Calculations on Na2Zn3(SeO3)4 (C2/c) with r2SCAN yield a computed VBM–CBM gap of 4.09 eV.
Calculations on corundum-type Mg4Ta2O9 (P-3c1) (structure from r2SCAN relaxation) with G₀W₀@HSE06 yield a computed VBM–CBM gap of 7.31 eV.
Calculations on KSbSe2 (P-1) with r2SCAN0 yield a computed VBM–CBM gap of 2.98 eV.
Calculations on perovskite BaZrS3 with PBE yield a computed VBM–CBM gap of 1.06 eV. Measurements on it find a band gap of 1.85 eV (distorted perovskite, ceramic, optical measurement).
Calculations on MnSO4 (Cmcm) with PBE0 yield a computed VBM–CBM gap of 6.74 eV.
Calculations on Mn2O3 (Pbca) with r2SCANh yield a computed VBM–CBM gap of 1.58 eV. In the lab, Mn2O3 (ζ, perovskite, P-1) shows a band gap of 0.45 eV (direct).
With HSE06, we obtain for OsTe2 (Pa-3) (structure from r2SCAN relaxation) a computed VBM–CBM gap of 0.49 eV.
Calculations on A-type Pr2O3 with vdW-DF3-opt2 (remark: 4f levels left out) yield a computed VBM–CBM gap of 3.73 eV. In experiments on Pr2O3 (P-3m1), the band gap is 3.8 eV (hexagonal).
Calculations on smithsonite (ZnCO3) (R-3c) with HSEsol yield a computed VBM–CBM gap of 5.81 eV.
With HSE06, we obtain for perovskite YTiO3 (Pnma) a computed VBM–CBM gap of 2.13 eV. In experiments on it, the band gap is 0.6 eV (single crystal, 4 K, absorption onset).
Calculations on PbVO3Cl (Pnma) with rev-vdW-DF2 yield a computed VBM–CBM gap of 2.06 eV. Measurements on PbVO3Cl (Pnma) find a band gap of 2.25 eV (powder, diffuse reflectance).
With r2SCAN0, we obtain for pyrite-type NiS2 (Pa-3) a computed VBM–CBM gap of 3.93 eV. Experimentally, it has a band gap of 0.3 eV (pyrite).
With r2SCAN+rVV10, we obtain for SnP2S6 (R3) a computed VBM–CBM gap of 1.56 eV. Experimentally, it has a band gap of 2.3 eV (layered rhombohedral R3, single crystal, UV-Vis-NIR transmission).
Calculations on rhombohedral CsGeBr3 (cell and ions relaxed in r2SCAN+rVV10) with QSGW with the vertex yield a computed VBM–CBM gap of 2.41 eV.
Calculations on Sn2Ta2O7 (Fd-3m) (on the r2SCAN structure) with QSGW with the vertex yield a computed VBM–CBM gap of 3.01 eV.
With r2SCAN with its own U and V, we obtain for CoGa2O4 (Imma) (r2SCAN+U relaxed structure) a computed VBM–CBM gap of 2.30 eV. When CoGa2O4 (spinel, Fd-3m) is measured, the optical gap is 3.55 eV (single crystal, pseudo-direct, optical absorption).